First-principles data

formula; space group; experiment; functional; volume [A^3/atom]
trigonal Mg3Zr9C2N10; P-3m1, no. 164; -; DFT-r2SCAN; 11.9
rhombohedral Ba4Bi3HgO12; R-3c, no. 167; -; DFT-PBEsol; 15.9
cubic Na3B7O12; F-43c, no. 219; Na3B7O12 (P-1): volume 10.55 Å³/atom (diffraction); DFT-r2SCAN; 11.5
monoclinic AlHfBO5; C2/c, no. 15; -; DFT-r2SCAN; 8.9
monoclinic BiGaSb2O8; C2/c, no. 15; -; DFT-r2SCAN; 11.9
tetragonal ordered Cd0.5Zn0.5O; P-4m2, no. 115; -; DFT-HSE06; 14.0
cubic LiAlO2; Ia-3d, no. 230; LiAlO2 (P41212): volume 10.52 Å³/atom (diffraction); DFT-r2SCAN; 12.2
triclinic CeHf7O16; P1, no. 1; -; DFT-HSE06; 11.4
monoclinic BiVO4; Cm, no. 8; BiVO4 (Pbcn): volume 13.44 Å³/atom (diffraction); DFT-r2SCAN; 14.8
RaMnO3; P63/mmc; -; DFT-HSE06; 14.4
orthorhombic ZnBeS2; Pmm2, no. 25; -; DFT-HSE06; 17.0
orthorhombic TiNF; Pmmn, no. 59; -; r²SCAN+rVV10; 11.4
rhombohedral La2Zn17; R-3m, no. 166; volume 16.89 Å³/atom (diffraction); DFT-r2SCAN; 16.3
hexagonal Sc6RuSe2; P-62m, no. 189; -; DFT-PBEsol; 19.3
tetragonal Mg2HfIr2Ag; P4/mmm, no. 123; -; DFT-r2SCAN; 16.7
MnGe7O16; Immm; -; DFT-HSE06; 9.3
trigonal Li3CaB6C6; P-31m, no. 162; -; DFT-r2SCAN; 9.5
cubic AlCr2Te4; Fd-3m, no. 227; -; DFT-r2SCAN; 27.4
cubic Sr8Zr3TiGe4O24; Pm-3m, no. 221; -; DFT-r2SCAN; 12.2
orthorhombic WFe2B2; Cmmm, no. 65; -; DFT-r2SCAN; 9.6
monoclinic W5SbO18(NO2); Cm, no. 8; -; r²SCAN+U; 13.3
trigonal NaLi2Ca3Mg3SbAs2Te3; P3m1, no. 156; -; DFT-r2SCAN; 26.6
orthorhombic CaDyLuTa2WN6; C222_1, no. 20; -; DFT-r2SCAN; 11.6
hexagonal LuAlO3; P6_3/mmc, no. 194; -; DFT-HSE06; 11.3